{"formula": "InGa2As3", "sg": "#156", "xc": "DFT-PBEsol", "volume [Å³ per atom]": 24.5}
{"formula": "Ba2ZnN2", "sg": "I4/mmm", "case": "-2% biaxial strain in the (100) plane", "experiment": "unstrained Ba2ZnN2 (I4/mmm): volume = 22.51 Å³/atom (diffraction)", "xc": "DFT (LDA)", "volume [Å³ per atom]": 20.7}
{"formula": "ordered Ba0.5Sr0.25Ca0.25TiO3", "sg": "#139", "xc": "PET-OMAD-S (machine-learned potential)", "volume [Å³ per atom]": 12.1}
{"formula": "In2TlScBr6", "sg": "#225", "case": "pressurized to 8 GPa", "xc": "CHGNet 0.3.0 (machine-learned potential)", "volume [Å³ per atom]": 29.1}
{"formula": "γ-Ge3N4", "sg": "Fd-3m", "xc": "DFT-PBE", "volume [Å³ per atom]": 10.3}
{"formula": "GeTaCSn", "sg": "Pmm2", "xc": "DFT-PBE", "volume [Å³ per atom]": 20.0}
{"formula": "CdHgZnS3", "sg": "#156", "xc": "PET-MAD-S 1.6 (machine-learned potential)", "volume [Å³ per atom]": 23.6}
{"formula": "TiAlC2", "sg": "#123", "xc": "DFT-PBE", "volume [Å³ per atom]": 10.1}